## Gd2PI2 [P-3m1]
r2SCAN+rVV10 results
cell volume per atom: 31.2 A^3/atom

## FeIn(BO3)2 [R-3]
r²SCAN results
cell volume per atom: 9.7 A^3/atom

## ordered Hf0.25Zr0.75Mo2O8 [C2]
r2SCANh results
cell volume per atom: 12.9 A^3/atom

## Zr16CrAs15 [Im-3m]
r²SCAN results
cell volume per atom: 20.4 A^3/atom

## Li3YPt2 [C2/m]
r²SCAN results
cell volume per atom: 16.8 A^3/atom

## Cs2NiO2 [I4/mmm]
r2SCAN+U+rVV10 results
cell volume per atom: 25.5 A^3/atom

## CaYCu4Si4 [P4/mmm]
r²SCAN results
cell volume per atom: 15.8 A^3/atom

## Zr3Si [P4_2/n]
r2SCAN+rVV10 results
cell volume per atom: 20.5 A^3/atom

## Mn5Co6Al [P-3m1]
r²SCAN results
cell volume per atom: 11.4 A^3/atom

## Y2FeAl4Ge2 [I4/mmm]
r²SCAN results
cell volume per atom: 18.6 A^3/atom

## AgPSe [Pnma]
r²SCAN results
cell volume per atom: 22.8 A^3/atom

## RaBa5Ta36O96 [C2]
r²SCAN results
cell volume per atom: 13.2 A^3/atom

## NdVO3 [Pnma]
r²SCAN results
cell volume per atom: 11.8 A^3/atom
experiment: NdVO3 (Pm-3m): volume = 11.77 Å³/atom (diffraction)

## Na12Co4NbO4(CO3)4(PO4)3 [P1]
r2SCAN+U results
cell volume per atom: 11.9 A^3/atom

## La2Pd3Au4 [Fmmm]
r²SCAN results
cell volume per atom: 20.0 A^3/atom

## AgZn2GaS4 [I-42m]
r2SCANh results
cell volume per atom: 20.5 A^3/atom